Simulation summary

Task: estimate the LDA result for GaBN₂ (space group R3m) (under an applied pressure of 10 GPa).
Answer: V/N 8.1 A^3/atom

Task: estimate the GGA-PBE result for rutile-type silicon(IV) oxide.
Answer: V/N 8.0 A^3/atom
Measurements on it find a volume of 7.75 Å³/atom (diffraction).

Task: estimate the SevenNet-0 (machine-learned potential) result for zinc orthosilicate-II ((001)-plane biaxial strain: -2%).
Answer: V/N 11.7 A^3/atom
In the lab, unstrained Zn2SiO4 (R-3) shows a volume of 12.42 Å³/atom (diffraction).

Q: What does GGA-PBEsol give for LaRu₃Si₂ (space group P6/mmm)?
A: The V/N is 16.3 A^3/atom.
When LaRu3Si2 (P63/m) is measured, the volume is 16.55 Å³/atom (diffraction).

Q: What does MACE-MPA-0 (machine-learned potential) give for Fe₂Pt₃Ni (space group P2/m)?
A: The V/N is 13.9 A^3/atom.

Q: What does PBEsol+D3 give for AuGaSeTe (space group I212121)?
A: The V/N is 26.7 A^3/atom.

Q: What does r²SCAN give for WTi₃O₈ (space group Cm)?
A: The V/N is 11.4 A^3/atom.

Q: What does LDA give for ordered AlP₀.₅As₀.₅ (space group R3m)?
A: The V/N is 21.1 A^3/atom.

Task: estimate the rigid-ion Morse (force field) result for ordered Mg₀.₅Zn₀.₅O (space group I4̄2d).
Answer: V/N 12.4 A^3/atom

Q: What does rev-vdW-DF2 give for ZnAl₂GeO₆ (space group P6̄m2) (under an applied pressure of 3 GPa)?
A: The V/N is 10.3 A^3/atom.

Task: estimate the r2SCAN+rVV10 result for Bi5Sb3 (space group R3m) (at 1.5 GPa).
Answer: V/N 32.6 A^3/atom

Q: What does CHGNet 0.3.0 (machine-learned potential) give for TiBiFe2O6 (space group R3) (-1% biaxial strain in the (0001) plane)?
A: The V/N is 12.1 A^3/atom.